DFT results

We ran PET-OMAD-S (machine-learned potential) on ordered Cd0.5Hg0.5Se in P3m1, trigonal ((2+2) SL) and found that its volume is 28 Å³ per atom.
We ran GGA-PBEsol on In2Al2PAs3 in Pmm2, orthorhombic and found that its volume is 25 Å³ per atom.
When ordered ZnS0.75Te0.25 in R3m, rhombohedral (uniaxially strained by -1.5% along [0001]) is calculated with HSE, the volume is 22 Å³ per atom.
We ran SevenNet-0+D3(BJ) (machine-learned potential) on Rb2AuH5 in I4mm, tetragonal (remark: doubtful: it relaxed to a cell whose proportions differ from the given one's by over 8%) and found that its volume is 19 Å³ per atom.
When MnTe in Cmc21, orthorhombic (uniaxially strained by +2.4% along [100]) is calculated with HSE, the volume is 33 Å³ per atom. As measured, unstrained MnTe (P63/mmc) has a volume of 25.20 Å³/atom (diffraction).
When TiMo2Cu in F-43m is calculated with GGA-PBEsol, the volume is 15 Å³ per atom.
We ran LDA on NaAlHfO4 in I-4, tetragonal and found that its volume is 16 Å³ per atom.
We ran r²SCAN on Cs2Cd2SPo2 in C2/m, monoclinic (uniaxially strained by +2% along [001]) and found that its volume is 40 Å³ per atom.
When InGa3Sb3As in Pmm2, orthorhombic (uniaxially strained by +1.5% along [100]) is calculated with r²SCAN, the volume is 29 Å³ per atom.
When NaAu2AlF6 in R-3, rhombohedral is calculated with r²SCAN, the volume is 13 Å³ per atom.
When ZnGa2SiN4 in I-42m is calculated with r²SCAN, the volume is 11 Å³ per atom.
We ran LDA on Hf2InAlC in P4/mmm, tetragonal and found that its volume is 16 Å³ per atom.